DFT results

Task: estimate the r2SCAN+rVV10 result for Cu2CrSe4 [I-42m].
Answer: V/N 21.8 Å^3/atom

Task: estimate the DFT-PBEsol result for NiPtIr2Si4 [Amm2].
Answer: V/N 13.1 Å^3/atom

Task: estimate the EAM (force field) result for Mo4WAl [C2/m].
Answer: V/N 16.0 Å^3/atom

Task: estimate the DFT-r2SCAN result for Ag2Cu3In [Cm] (remark: doubtful: it relaxed to a cell whose proportions differ from the given one's by over 8%).
Answer: V/N 15.1 Å^3/atom

Task: estimate the r2SCAN+rVV10 result for Ir5Nb [P2/m].
Answer: V/N 14.5 Å^3/atom

Q: What does optB88-vdW give for B1 gallium phosphide?
A: The V/N is 17.9 Å^3/atom.
Experiment gives GaP (F-43m) a volume of 20.24 Å³/atom (diffraction).

Q: What does DFT-r2SCAN give for Sr4CaO5 [I4/m]?
A: The V/N is 16.5 Å^3/atom.

Q: What does DFT-PBEsol give for Ti5Te [Cmmm]?
A: The V/N is 17.1 Å^3/atom.

Q: What does PET-OMat-S (machine-learned potential) give for CePtBi [F-43m]?
A: The V/N is 27.0 Å^3/atom.

Q: What does MEAM (force field) give for Ni3Pt [C2/m]?
A: The V/N is 12.1 Å^3/atom.

Task: estimate the SevenNet-l3i5 (machine-learned potential) result for AlCaGeO4F [C2/c].
Answer: V/N 11.8 Å^3/atom

Task: estimate the DFT-HSE06 result for ReRb2I6 [Fm-3m] (remark: not the ground state).
Answer: V/N 43.1 Å^3/atom

Q: What does DFT (LDA) give for In2Cs2As2O [C2/m]?
A: The V/N is 28.1 Å^3/atom.

Task: estimate the DFT-PBEsol result for GaIn2AlTeSeS2 [Pm].
Answer: V/N 24.1 Å^3/atom

Task: estimate the DFT-r2SCAN result for La2AsSe [I4_1/amd].
Answer: V/N 29.1 Å^3/atom

Q: What does DFT-r2SCAN give for Mo6NbTaTi [P312]?
A: The V/N is 16.2 Å^3/atom.

Q: What does r2SCAN+rVV10 give for Ir4Cr5 [I4/mmm]?
A: The V/N is 12.7 Å^3/atom.

Task: estimate the DFT-r2SCAN result for β-sodium azide.
Answer: V/N 14.3 Å^3/atom

Task: estimate the DFT-r2SCAN result for GaAlCu4Nb2 [P4/mmm].
Answer: V/N 13.8 Å^3/atom

Q: What does PET-OMat-S (machine-learned potential) give for In2Au3Pd [C2/m]?
A: The V/N is 19.3 Å^3/atom.

Task: estimate the DFT-PBEsol result for Cu2ScYO4 [P-3m1].
Answer: V/N 13.8 Å^3/atom

Q: What does r2SCAN+rVV10 give for InWOBr4 [P-1]?
A: The V/N is 25.5 Å^3/atom.

Task: estimate the DFT-PBEsol result for strontium hexafluorotitanate [R-3m].
Answer: V/N 12.9 Å^3/atom

Task: estimate the DFT-PBEsol result for MnTa5 [Cmmm].
Answer: V/N 16.4 Å^3/atom

Q: What does DFT-PBEsol give for ZnHg2Te3 [P3m1]?
A: The V/N is 32.3 Å^3/atom.

Q: What does DFT-HSE06 give for In2GeS [I-42d]?
A: The V/N is 27.9 Å^3/atom.

Q: What does DFT-PBEsol give for Zr4AlAs [P4/mcc]?
A: The V/N is 19.7 Å^3/atom.

Task: estimate the DFT-PBEsol result for HgCd2SeTe2 [I-4m2].
Answer: V/N 32.3 Å^3/atom

Task: estimate the SevenNet-0 (machine-learned potential) result for Ni2SrF6 [P-31m].
Answer: V/N 14.3 Å^3/atom

Task: estimate the DFT-PBEsol result for AgAuZr4 [P4/mmm].
Answer: V/N 20.5 Å^3/atom

Task: estimate the Stillinger-Weber (force field) result for Cd2Zn3Se2Te3 [Cm].
Answer: V/N 28.0 Å^3/atom

Task: estimate the r2SCAN+D3(BJ) result for PtZrSSe3 [Pm].
Answer: V/N 22.4 Å^3/atom